Task: estimate the r2SCAN+rVV10 result for anti-Ruddlesden–Popper Ca4As2O (I4/mmm).
Answer: theoretical band gap E_g 1.5 eV

Task: estimate the DFT-PBE result for the (100) surface plane of Ti₃Ta₂NbC₆ (C2/m) (9.3 Å film).
Answer: theoretical band gap E_g 0.0 eV

Q: What does DFT-PBE give for cubic LAO?
A: The theoretical band gap E_g is 3.5 eV.
Experiment gives LaAlO3 (perovskite) a band gap of 5.6 eV (d-state bandgap).

Task: estimate the PBE0@PBE result for Al3In3Ga2P6As2 (P1).
Answer: theoretical band gap E_g 2.5 eV

Task: estimate the DFT (LDA) result for the (112̄0) surface plane of In₄NP₂As (R3m) (10.2 Å film).
Answer: theoretical band gap E_g 0.4 eV

Task: estimate the WC result for CsKAgGaF₆ (F4̄3m).
Answer: theoretical band gap E_g 2.3 eV

Q: What does DFT (LDA) give for the (001) surface plane of pyrite copper disulfide (11.4 Å film)?
A: The theoretical band gap E_g is 0.0 eV.
In experiments on bulk CuS2 (Pa-3), the band gap is 0 eV (a metal, no gap).

Q: What does hybrid DFT (HSE06) give for InGaPSb (P3m1)?
A: The theoretical band gap E_g is 0.7 eV.

Task: estimate the DFT-PBEsol result for a slab model of the (110) surface of platinum dialuminide (about 8 Å thick).
Answer: theoretical band gap E_g 0.0 eV

Task: estimate the B3LYP result for Sc₃InN₄ (P2₁/m).
Answer: theoretical band gap E_g 2.4 eV

Q: What does revPBE+D3(BJ) give for a sheet of InSbTe3 (R3m) (2 layers) (remark: doubtful: so small a gap may close between the k-points)?
A: The theoretical band gap E_g is 0.0 eV.

Q: What does HSEsol give for the (001) surface of ScGaO3 (Pnma) (10.0 Å film)?
A: The theoretical band gap E_g is 4.4 eV.

Task: estimate the DFT (r2SCAN) result for HfTiGe2O8 (Immm).
Answer: theoretical band gap E_g 2.0 eV

Q: What does HSE03 give for rutile vanadium dioxide?
A: The theoretical band gap E_g is 0.0 eV.
Experiment gives VO2 (monoclinic) a band gap of 0.7 eV (semiconducting phase below 67 C).

Q: What does GFN1-xTB (tight binding) give for HfSi₂N₄ (Pm)?
A: The theoretical band gap E_g is 1.6 eV.

Task: estimate the PBE0@PBE result for the (100) surface plane of HfZr₄O₁₀ (I4/m) (8.0 Å film).
Answer: theoretical band gap E_g 3.1 eV